According to r2SCAN, β-gallium oxyhydroxide (Pmn21) has a crystal density of 5.41 g/cm^3, an energy relative to competing phases of 14 meV/atom and a crystal binding energy relative to isolated atoms of 4.42 eV/atom. Measurements on GaO(OH) (phase not stated) find a density of 5.23 g/cm³ (orthorhombic).

According to PBEsol, a hexagonal tantalum digermanide(10-10) slab (P6222) has a work function φ of 4.2 eV.

According to r2SCAN+U+rVV10, a tetragonal CaCu2O4(1 0 5) slab (I41/amd) (remark: perhaps lowered by a distortion) has a surface formation energy of 0.9 J m⁻².

According to PBEsol, the (210) surface of Sc2Au (Pnma) has a work function φ of 3.7 eV.

At the r2SCAN level, Mg5Rh2 (P63/mmc) shows an average volume per atom of 18 Å³/atom. In the lab, Mg5Rh2 (P63/mmc) shows a volume of 18.09 Å³/atom (diffraction).

At the r2SCAN+rVV10 level, orthorhombic ScNiZn (Cmcm) shows a net spin moment of 0.0 Bohr magnetons per atom.

At the r2SCAN+U level, a (1 2 0)-oriented surface of orthorhombic CaFeO(AsO4) (P212121) shows a surface formation energy of 0.8 J m⁻².

At the r2SCAN with spin-orbit coupling level, chalcopyrite AIS shows a spin splitting at the top of the valence band with the r2SCAN meta-GGA of 0.000 meV, a VBM k-linear spin-splitting strength (r2SCAN+SOC) of 0.08 eV Å, a proportion of Rashba-type spin texture at the VB edge calculated with r²SCAN of 0.00 %, a r2SCAN share of the spin texture along one axis near the VBM of 50 % and an overall weight of one spin axis in the VB-edge spin texture with the r2SCAN meta-GGA of 50 %.